First-principles data

| Crystal | Space group | Case | Method | Result | experiment |
|---|---|---|---|---|---|
| NaCaSi$_4$ | I$\bar{4}$m2 | - | r²SCAN | average volume per atom 19.9 Å³/atom | - |
| NaCu(CN)$_2$ | C2/m | - | r²SCAN | magnetic moment per atom 0.00 μ_B/atom | - |
| CsNaSnSe$_3$ | Cmcm | gap: HSE06, wavelength: 589, thickness: 500 | an independent-particle absorption spectrum (r2SCAN+rVV10, shifted to HSE06's gap) | theoretical absorption onset relative to the band gap 0.21 eV; polarization anisotropy of the absorption onset 0.72 eV; linear absorption coefficient at a wavelength of 589 nm 3.90 per μm; theoretical maximum solar cell efficiency for a film 500 nm thick 24.5 %; real refractive index (589 nm) 2.37; Δn at 589 nm 0.401 | - |
| kyawthuite (BiSbO$_4$) | C2/c | - | GLLB-SC | theoretical offset of the lowest direct bandgap above the fundamental bandgap with the GLLB-SC functional 0.16 eV | - |
| ArNiF$_4$ | P$\bar{1}$ | - | r2SCAN+rVV10 | site magnetic moment (max.) 1.08 μB; magnetization 0.13 T; energy of the lowest non-ferromagnetic order relative to the ferromagnetic state 4 meV per magnetic atom | - |
| brannerite-type UTi$_2$O$_6$ | - | - | GGA-PBE | average volume per atom 12.6 Å³/atom | volume 12.45 Å³/atom (diffraction) |
| tetragonal AgInSe$_2$ | - | - | r2SCAN+rVV10 | ΔE for Se(s) release 0.62 eV/atom; relative mass loss Δm/m$_0$ for the first Se removal step 8.3 % | - |
| CsCoFeO4 | P63 | - | r²SCAN | calculated density 4.10 g/cc; energy above the convex hull of competing phases 11 meV atom⁻¹; cohesive energy 4.60 eV/atom | - |